With DFT-LDA, we obtain for BaCaTi₂O₆ (Fm3̄m) a density of 5.220 g/cm³, a mean distance to the nearest neighbour of 2.104 Å, a lattice constant a of 7.773 Å and a mean distance from the Ca site to its 12 nearest neighbours of 2.748 Å.
With GGA-PBE, we obtain for sodium chloride (P6₃/mmc) a density of 2.064 g/cm³, a mean distance to the nearest neighbour of 2.871 Å, a lattice constant a of 3.918 Å, a lattice constant c of 7.075 Å and a shortest distance from Na to another atom of 2.871 Å. Experiment gives NaCl (Fm-3m) a density of 2.16 g/cm³ (300 K).
With GGA-PBEsol, we obtain for NbWMo3 (Fmm2) (+2% biaxial strain in the (001) plane, other dimensions held) (remark: doubtful) an energy relative to the unstrained cell of 21.85 meV/atom.
Calculations on Li₄MgZnSiGeO₈ (Pm) (at 6 GPa) with PET-OMat-S (machine-learned potential) yield a volume of 10 Å³ per atom.
With r2SCAN meta-GGA, we obtain for HfWN₂ (P6̄m2) (+3% uniaxial strain along [1-100]) a computed band gap of 0.0 eV.
With rev-vdW-DF2, we obtain for ZnSn2GeO4 (Cm) (at 4 GPa) a mean electron mass of 0.65 electron masses.
With GGA-PBE, we obtain for GaAlS₃ (Cm) an energy of formation of -0.8 eV per atom.
Calculations on BeLa₃PS₄ (P4̄3m) (+2% biaxial strain in the (001) plane, other dimensions held) with GGA-PBEsol yield an energy relative to the unstrained cell of 9.084 meV/atom and a mean in-plane stress, positive in tension of 2.883 GPa.
With SevenNet-0 (machine-learned potential), we obtain for Cs2LiLaI6 (Fm-3m) a bulk modulus of 13 GPa.
With GGA-PBE, we obtain for InFeO₃ (R32) (-1.5% uniaxial strain along [0001]) a net moment of 0.0 μB per atom.
With GGA-PBE, we obtain for Ti2GeO6 (C222) a computed band gap of 3.7 eV.
Calculations on CdZn3S3Te (P3m1) with PET-OMAD-S (machine-learned potential) yield a bulk modulus of 62 GPa.
With r2SCAN+D4, we obtain for Bi₅SbSe₆ (P3m1) a computed band gap of 0.0 eV.
With PBE0@PBE, we obtain for wurtzite gallium phosphide a computed smallest direct gap of 2.827 eV. When GaP (wurtzite, P63mc) is measured, the band gap is 2.13 eV (nanostructure, 4 K).
With GGA-PBEsol, we obtain for TaGe (P63/mmc) (at 4 GPa, started as wurtzite) a volume of 21 Å³ per atom.
Calculations on AlCu (Cmmm) with vdW-DF-C09 yield a volume of 14 Å³ per atom. Experimentally, AlCu (C2/m) has a volume of 14.03 Å³/atom (diffraction).